DFT-LDA predicts that Cr₄C₃N (Pm3̄m) (fixed Nb₄C₃N cell) has a total magnetic moment per atom of 0.99 μB/atom. rev-vdW-DF2 gives W2Ta2SeTe7 (Pm) an enthalpy of formation of -0.24 eV per atom. rev-vdW-DF2 predicts that Sn₄ZrS₈Se₂ (P3m1) has a volume per atom of 23.5 A^3/atom. DFT (PBEsol) predicts that zinc-blende Si₀.₅Ge₀.₅ has a volume per atom of 21.5 A^3/atom. DFT (PBE) predicts that hexagonal FeTe (P63/mmc) has a calculated density of 8.148 g/cc, a mean nearest-neighbour distance of 2.617 Å, a cell length a of 4.126 Å, a c-axis lattice parameter of 5.071 Å and an average distance from the Fe site to its 8 nearest neighbors of 2.658 Å. When it is measured, a = 3.8, c = 5.65 Å (NiAs type, composition may deviate from nominal). When FeTe (P4/nmm) is measured, the density is 6.8 g/cm³. PET-OMAD-S (machine-learned potential) gives TaSi₂CGe₂ (Cm) a Hill shear modulus of 30.91 GPa, a VRH Young's modulus of 85.02 GPa, a Poisson's ratio (Voigt–Reuss–Hill average) of 0.375, a polycrystalline longitudinal sound velocity of 4.889 km s⁻¹, a polycrystalline transverse sound velocity of 2.184 km s⁻¹ and an elastic Debye temperature θ_D of 286.2 K. SevenNet-l3i5 (machine-learned potential) gives Ti₂CaGeO₆ (Fm3̄m) a Hill shear modulus of 95.61 GPa, a VRH Young's modulus of 245.7 GPa, an elastic stiffness constant C11 of 346.2 GPa, an elastic stiffness constant C12 of 112.7 GPa and an elastic stiffness constant C44 of 83.63 GPa. DFT (r2SCAN) gives NiAs-type barium oxide (biaxially strained by +0.5% in the (0001) plane) a static k value of 24.2. Experiment gives unstrained BaO (Fm-3m) a static permittivity of 34 (at 248 and 333 K, 600 MHz). DFT (PBEsol) predicts that gallium nitride has a calculated band gap E_g of 1.89 eV. Measurements on it find a band gap of 3.4 eV (wurtzite, at Γ). GFN1-xTB (tight binding) gives SnSi₂ (Imm2) ([010], [001] shear strain component = +1.12%) an E(ε) − E(0) of 0.369 meV per atom and a shear stress σ_s of 0.417 GPa. DFT (r2SCAN) predicts that tetragonal pentamolybdenum trisilicide (I4/mcm) has an enthalpy of formation of -0.40 eV per atom. Measurements on it find a formation enthalpy of -285 kJ/mol (298 K). PET-OMat-S (machine-learned potential) gives MoCrTa₂P₄ (P3m1) a Hill shear modulus of 119.1 GPa, a VRH Young's modulus of 296.7 GPa, an elastic stiffness constant C11 of 282.6 GPa, an elastic stiffness constant C12 of 111.3 GPa, an elastic stiffness constant C13 of 145.7 GPa and an elastic stiffness constant C33 of 428.0 GPa. DFT (r2SCAN) gives normal spinel magnesium indium sulfide a calculated band gap E_g of 2.20 eV. PET-MAD-S 1.6 (machine-learned potential) predicts that PbSi₅Ge₆ (P3m1) has a lowest q = 0 optical phonon frequency ν_opt (minus sign if imaginary) of 30.98 cm⁻¹. EAM (force field) predicts that CuPt₂Fe (Pmmm) (-2% [010] uniaxial strain) has a volume per atom of 12.8 A^3/atom. hybrid DFT (HSE06) predicts that PbGeCO₆ (P2) (P = 5 GPa) has a calculated band gap E_g of 2.46 eV. DFT (PBEsol) predicts that NiAg2 (Immm) (remark: doubtful) has an electronic DOS in a window of about ±0.2 eV centered on the Fermi energy of 0.613 states/eV per atom. DFT (r2SCAN) gives Ga2GeSiO7 (Cm) a m_e* of 0.35 m_0. MACE-MPA-0 (machine-learned potential) gives AlIr₂Mg (Fm3̄m) a volume per atom of 14.3 A^3/atom. PET-OMAD-S (machine-learned potential) predicts that Al3InN4 (Pm-3m) has a volume per atom of 9.6 A^3/atom. DFT (PBEsol) predicts that NiPd₂PtSi₄ (Pm) (+3% biaxial strain parallel to (001), zero out-of-plane strain) has an electronic DOS in a window of about ±0.2 eV centered on the Fermi energy of 0.270 states/eV per atom and a ⟨σ_∥⟩ (tension positive) of 10.32 GPa. GLLB-SC gives YBe₂N₂Cl (P6̄m2) a m_e* of 1.15 m_0. PBE+D3(BJ) predicts that Ga4Te2SeS (P3m1) (+1.2% biaxial strain in the (0001) plane) has a lowest q = 0 optical phonon frequency ν_opt (minus sign if imaginary) of 20.94 cm⁻¹. DFT (PBEsol) predicts that Sn₅Si₆ (C2/c) (P = 8 GPa) has a longest Sn bond length in the first coordination shell of 3.221 Å and a volumetric change of -9.469 %. SCAN gives indium antimonide a volume per atom of 34.8 A^3/atom. In the lab, it shows a volume of 34.12 Å³/atom (diffraction). DFT (PBE) gives indium arsenide (biaxially strained by +1% in the (001) plane) a volume per atom of 29.7 A^3/atom. As measured, unstrained InAs (F-43m) has a volume of 27.79 Å³/atom (diffraction). DFT (PBEsol) predicts that hexagonal close-packed palladium (remark: doubtful) has a ⟨v_F⟩ of 2.319 10⁵ m/s. DFT (PBE) predicts that CdZn5S5Se (P3m1) has a calculated minimum direct energy gap of 1.201 eV. DFT (r2SCAN) gives GeSi11 (P3m1) a volume per atom of 20.4 A^3/atom. PW91 predicts that rhombohedral GeSe (R3m) has a calculated minimum direct energy gap of 0.308 eV. When GeSe (orthorhombic layered, Pnma) is measured, the smallest direct gap is 1.21 eV (300 K, photoreflectance). DFT (r2SCAN) gives Ru₃Ta (Pm3̄m) a calculated density of 13.79 g/cc, a mean nearest-neighbour distance of 2.742 Å, a cell length a of 3.877 Å and an average distance from the Ru site to its 12 nearest neighbors of 2.742 Å. GFN1-xTB (tight binding) gives In₃PAs₂ (Pmm2) (biaxially strained by -2% in the (001) plane) (remark: without LO-TO splitting) a highest optical phonon frequency at Γ of 342 cm⁻¹.